Relaxed structures from a DFT study of Zr on La's site in La2O3 (Ia-3)

They can include metastable forms and reference structures, such as a clean host or a free molecule. Learned potentials proposed many of the starting structures, and made any amorphous part.

A periodic cell (La31O48Zr, charge -1), relaxed in HSE06:
80
Lattice="0 0 -11.3787 0 11.3787 0 11.3787 0 0" pbc="T T T"
La 2.723 3.081 -11.252
Zr 0.201 0.204 -11.176
O 4.245 1.477 -10.286
O 9.914 9.987 -10.277
O 7.284 4.221 -10.229
O 1.575 7.196 -10.24
O 10.296 1.439 -10.019
O 1.103 4.238 -9.904
O 6.854 7.306 -9.937
O 4.466 9.817 -9.938
O 1.367 10.294 -9.949
O 7.203 1.141 -9.812
O 4.2 4.509 -9.788
O 9.911 6.899 -9.821
La 5.712 2.844 -8.894
La 0.002 8.567 -8.934
La 3.089 0.128 -8.666
La 8.902 11.337 -8.576
La 2.495 5.705 -8.538
La 8.207 5.7 -8.55
La 0.137 2.715 -8.299
La 5.644 8.554 -8.213
O 9.909 4.556 -7.292
O 4.218 6.854 -7.272
O 7.149 10.204 -7.302
O 4.518 1.593 -7.188
O 6.862 4.11 -7.172
O 1.159 7.277 -7.161
O 10.216 9.777 -7.17
O 1.486 1.095 -7.142
O 9.823 1.442 -6.924
O 1.602 4.191 -6.871
O 7.255 7.155 -6.862
O 4.097 9.901 -6.826
La 2.852 2.486 -5.675
La 8.562 3.168 -5.745
La 5.688 5.678 -5.702
La 11.374 5.667 -5.718
La 2.839 8.198 -5.682
La 8.524 8.853 -5.703
La 5.671 11.365 -5.713
La 11.372 11.363 -5.683
O 7.314 1.443 -4.536
O 4.118 4.209 -4.527
O 9.792 7.143 -4.536
O 1.568 9.903 -4.489
O 1.148 1.566 -4.183
O 10.213 4.076 -4.24
O 4.528 7.246 -4.226
O 6.856 9.785 -4.234
O 4.229 1.15 -4.105
O 7.163 4.519 -4.134
O 1.453 6.842 -4.077
O 9.91 10.198 -4.115
La 5.708 2.83 -3.182
La 11.369 8.553 -3.143
La 8.863 5.677 -2.866
La 3.177 5.635 -2.827
La 2.456 11.368 -2.815
La 8.247 11.357 -2.825
La 11.345 2.801 -2.484
La 5.686 8.515 -2.527
O 1.451 4.455 -1.565
O 7.155 6.848 -1.595
O 4.222 10.209 -1.604
O 9.991 1.103 -1.471
O 6.906 1.56 -1.478
O 4.565 4.089 -1.48
O 10.205 7.264 -1.48
O 1.123 9.886 -1.413
O 9.785 4.21 -1.172
O 4.088 7.14 -1.177
O 7.274 9.902 -1.183
O 1.443 1.353 -1.086
La 8.572 2.449 -0.008
La 5.676 5.663 -0.016
La 11.372 5.698 -0.018
La 8.563 8.239 -0.024
La 2.812 8.894 -0.047
La 5.706 11.364 -0.017

A periodic cell (La31O48Zr, net moment 1 μB), relaxed in HSE06:
80
Lattice="0 0 -11.3787 0 11.3787 0 11.3787 0 0" pbc="T T T"
La 8.577 2.442 -11.365
La 0.001 5.697 -11.373
La 5.678 11.375 -11.375
La 2.834 3.158 -11.347
O 9.974 10.029 -10.465
O 4.14 1.465 -10.236
O 7.299 4.199 -10.234
O 1.588 7.222 -10.24
O 10.448 1.42 -10.047
O 1.368 10.502 -10.038
O 1.166 4.145 -9.921
O 6.872 7.28 -9.94
O 4.458 9.787 -9.923
O 7.205 1.143 -9.81
O 4.228 4.511 -9.802
O 9.93 6.895 -9.808
La 5.698 2.832 -8.872
La 0.09 8.623 -8.881
La 8.925 11.346 -8.587
La 2.504 5.705 -8.531
La 8.214 5.695 -8.55
La 3.126 11.353 -8.486
La 0.042 2.83 -8.221
La 5.683 8.541 -8.207
O 9.921 4.498 -7.291
O 4.208 6.864 -7.283
O 7.179 10.228 -7.311
O 1.488 1.239 -7.25
O 6.857 4.1 -7.164
O 1.108 7.191 -7.184
O 10.153 9.764 -7.239
O 4.527 1.577 -7.146
O 9.814 1.432 -6.954
O 1.593 4.218 -6.857
O 7.259 7.145 -6.872
O 4.204 9.916 -6.819
La 2.783 8.255 -5.754
La 0.079 11.294 -5.777
La 2.856 2.517 -5.667
La 8.547 3.147 -5.716
La 0.002 5.669 -5.693
La 5.679 5.698 -5.695
La 8.525 8.855 -5.72
La 5.708 11.377 -5.691
O 7.311 1.449 -4.505
O 4.12 4.228 -4.517
O 9.782 7.134 -4.523
O 1.598 9.908 -4.401
O 1.173 1.567 -4.18
O 10.21 4.051 -4.209
O 4.527 7.268 -4.229
O 6.87 9.79 -4.218
O 9.923 10.188 -4.171
O 4.224 1.161 -4.068
O 7.157 4.513 -4.126
O 1.441 6.859 -4.105
La 5.709 2.837 -3.171
La 11.338 8.539 -3.171
La 3.169 5.693 -2.86
La 8.865 5.654 -2.859
La 2.449 0.026 -2.808
La 8.232 11.327 -2.843
La 11.358 2.793 -2.467
La 5.665 8.524 -2.522
O 1.453 4.461 -1.593
O 7.154 6.846 -1.593
O 4.172 10.229 -1.576
O 6.92 1.57 -1.456
O 4.523 4.092 -1.456
O 10.214 7.223 -1.474
O 10.019 0.935 -1.441
O 0.913 9.961 -1.371
O 9.802 4.16 -1.153
O 4.077 7.173 -1.163
O 7.242 9.902 -1.161
O 1.41 1.362 -0.95
La 5.689 5.687 -0.005
La 8.564 8.205 -0.033
La 2.802 8.939 -0.03
Zr 0.005 11.376 -0.013

A periodic cell (La31O48Zr, charge +1), relaxed in DD-RSH-CAM:
80
Lattice="0 0 -11.3787 0 11.3787 0 11.3787 0 0" pbc="T T T"
La 8.578 2.436 -11.354
La 2.834 3.173 -11.335
O 9.973 10.023 -10.457
O 4.151 1.474 -10.212
O 7.301 4.206 -10.222
O 1.573 7.217 -10.233
O 10.456 1.403 -10.027
O 1.354 10.456 -9.978
O 1.167 4.151 -9.907
O 6.865 7.288 -9.933
O 4.451 9.809 -9.93
O 7.216 1.148 -9.807
O 4.222 4.52 -9.796
O 9.928 6.927 -9.809
La 5.719 2.856 -8.876
La 0.027 8.58 -8.945
La 8.941 11.352 -8.581
La 3.171 0.046 -8.545
La 2.504 5.719 -8.527
La 8.202 5.705 -8.545
La 0.044 2.835 -8.207
La 5.67 8.539 -8.207
O 9.929 4.514 -7.29
O 4.215 6.868 -7.26
O 7.17 10.217 -7.306
O 1.472 1.168 -7.229
O 4.52 1.586 -7.158
O 6.868 4.12 -7.163
O 1.159 7.3 -7.173
O 10.228 9.803 -7.22
O 9.806 1.45 -6.929
O 1.585 4.223 -6.861
O 7.258 7.161 -6.872
O 4.091 9.931 -6.867
La -0.001 -0.001 -5.692
La 5.689 0 -5.691
La 2.854 2.505 -5.662
La 8.541 3.174 -5.708
La 5.689 5.69 -5.693
La 11.377 5.688 -5.692
La 2.836 8.205 -5.676
La 8.522 8.874 -5.721
O 7.286 1.448 -4.516
O 4.12 4.217 -4.513
O 9.792 7.155 -4.523
O 1.57 9.929 -4.455
O 1.147 1.574 -4.164
O 10.217 4.077 -4.209
O 4.508 7.258 -4.221
O 6.856 9.792 -4.226
O 9.903 10.21 -4.154
O 4.207 1.16 -4.08
O 7.16 4.51 -4.123
O 1.446 6.864 -4.095
La 5.705 2.837 -3.176
La 11.332 8.544 -3.176
La 8.872 5.66 -2.857
La 2.435 0.026 -2.803
La 3.172 5.672 -2.841
La 8.203 11.331 -2.838
La 5.657 8.524 -2.507
La 11.351 2.799 -2.439
O 1.449 4.451 -1.573
O 7.153 6.858 -1.589
O 4.159 10.231 -1.577
O 6.926 1.571 -1.453
O 4.512 4.093 -1.45
O 10.21 7.227 -1.477
O 10.022 0.922 -1.407
O 0.923 9.973 -1.357
O 9.803 4.16 -1.152
O 4.075 7.17 -1.163
O 7.226 9.904 -1.17
O 1.402 1.354 -0.924
La 5.688 0 -0.004
Zr 11.377 0.001 -0.002
La 5.689 5.69 -0.001
La 11.376 5.689 -0.002
La 8.543 8.204 -0.049
La 2.799 8.941 -0.029

A periodic cell (La31O48Zr, charge -1), relaxed in DD-RSH-CAM:
80
Lattice="0 0 -11.3787 0 11.3787 0 11.3787 0 0" pbc="T T T"
La 2.721 3.087 -11.251
Zr 0.21 0.214 -11.166
O 4.249 1.477 -10.283
O 9.91 9.983 -10.265
O 7.279 4.223 -10.225
O 1.571 7.2 -10.237
O 10.299 1.427 -10.027
O 1.358 10.297 -9.963
O 1.105 4.242 -9.904
O 6.853 7.303 -9.937
O 4.461 9.822 -9.937
O 7.207 1.145 -9.817
O 4.198 4.504 -9.793
O 9.909 6.899 -9.824
La 5.715 2.845 -8.899
La 11.374 8.567 -8.942
La 3.096 0.129 -8.667
La 8.905 11.335 -8.576
La 2.489 5.708 -8.536
La 8.198 5.703 -8.547
La 0.138 2.714 -8.292
La 5.644 8.556 -8.206
O 9.896 4.572 -7.279
O 4.219 6.853 -7.269
O 7.151 10.201 -7.298
O 4.513 1.588 -7.191
O 6.861 4.113 -7.171
O 1.163 7.271 -7.16
O 10.216 9.781 -7.169
O 1.485 1.097 -7.139
O 9.828 1.443 -6.929
O 1.597 4.19 -6.876
O 7.25 7.157 -6.861
O 4.111 9.888 -6.81
La 2.853 2.48 -5.672
La 8.564 3.175 -5.745
La 5.687 5.679 -5.702
La 11.37 5.666 -5.719
La 2.842 8.189 -5.68
La 8.526 8.859 -5.705
La 5.671 11.362 -5.713
La 11.373 11.362 -5.68
O 7.312 1.444 -4.537
O 4.121 4.209 -4.527
O 9.792 7.143 -4.531
O 1.565 9.9 -4.489
O 1.152 1.562 -4.179
O 10.21 4.08 -4.237
O 4.529 7.242 -4.223
O 6.861 9.785 -4.235
O 4.231 1.154 -4.11
O 7.166 4.52 -4.139
O 1.454 6.841 -4.08
O 9.91 10.192 -4.115
La 5.711 2.833 -3.192
La 11.37 8.546 -3.151
La 8.868 5.675 -2.864
La 3.185 5.636 -2.826
La 2.449 11.361 -2.816
La 8.239 11.358 -2.832
La 11.342 2.801 -2.481
La 5.685 8.517 -2.522
O 1.452 4.449 -1.56
O 7.155 6.852 -1.595
O 4.224 10.208 -1.6
O 9.987 1.115 -1.475
O 6.906 1.557 -1.48
O 4.58 4.102 -1.493
O 10.2 7.263 -1.479
O 1.137 9.88 -1.419
O 9.79 4.212 -1.172
O 4.093 7.142 -1.18
O 7.274 9.902 -1.188
O 1.43 1.344 -1.083
La 8.572 2.442 -0.015
La 5.675 5.662 -0.019
La 11.372 5.701 -0.017
La 8.556 8.231 -0.023
La 2.813 8.897 -0.049
La 5.708 11.364 -0.017

A periodic cell (La31O48Zr, net moment 1 μB), relaxed in DD-RSH-CAM with forces of up to 0.11 eV/Å left:
80
Lattice="0 0 -11.3787 0 11.3787 0 11.3787 0 0" pbc="T T T"
La 8.579 2.433 -11.367
La 0 5.697 -11.371
La 5.677 11.375 -11.376
La 2.834 3.165 -11.347
O 9.983 10.035 -10.468
O 4.147 1.471 -10.239
O 7.295 4.197 -10.234
O 1.584 7.225 -10.237
O 10.453 1.409 -10.053
O 1.36 10.505 -10.046
O 1.171 4.149 -9.92
O 6.874 7.276 -9.939
O 4.453 9.793 -9.921
O 7.206 1.146 -9.816
O 4.228 4.508 -9.805
O 9.924 6.893 -9.815
La 5.699 2.832 -8.876
La 0.083 8.622 -8.89
La 8.207 5.691 -8.551
La 8.93 11.351 -8.587
La 2.499 5.707 -8.53
La 3.132 11.36 -8.488
La 0.045 2.831 -8.217
La 5.683 8.543 -8.2
O 9.921 4.496 -7.287
O 4.208 6.867 -7.28
O 7.18 10.226 -7.308
O 1.49 1.245 -7.245
O 6.858 4.103 -7.163
O 1.11 7.189 -7.184
O 10.147 9.768 -7.243
O 4.524 1.575 -7.145
O 9.817 1.434 -6.962
O 1.591 4.219 -6.859
O 7.256 7.145 -6.876
O 4.205 9.917 -6.822
La 2.784 8.247 -5.751
La 0.08 11.293 -5.777
La 2.856 2.515 -5.665
La 8.548 3.151 -5.716
La 0.004 5.669 -5.695
La 5.679 5.699 -5.694
La 8.525 8.861 -5.722
La 5.708 11.375 -5.693
O 7.308 1.449 -4.504
O 4.124 4.229 -4.515
O 9.786 7.134 -4.523
O 1.592 9.905 -4.394
O 1.18 1.565 -4.176
O 10.208 4.054 -4.207
O 4.53 7.263 -4.224
O 6.873 9.793 -4.218
O 9.922 10.18 -4.174
O 4.223 1.161 -4.074
O 7.157 4.509 -4.127
O 1.44 6.861 -4.108
La 5.707 2.833 -3.177
La 11.335 8.538 -3.173
La 3.174 5.694 -2.86
La 8.87 5.654 -2.862
La 2.44 0.022 -2.808
La 8.229 11.324 -2.844
La 11.363 2.793 -2.458
La 5.667 8.524 -2.514
O 1.453 4.458 -1.589
O 7.155 6.847 -1.59
O 4.17 10.226 -1.573
O 6.926 1.566 -1.456
O 4.523 4.096 -1.456
O 10.211 7.219 -1.473
O 10.026 0.931 -1.432
O 0.909 9.97 -1.364
O 9.805 4.158 -1.156
O 4.081 7.174 -1.165
O 7.24 9.902 -1.164
O 1.401 1.355 -0.947
La 5.689 5.687 -0.004
La 8.563 8.201 -0.035
La 2.802 8.947 -0.026
Zr 0.005 11.375 -0.013
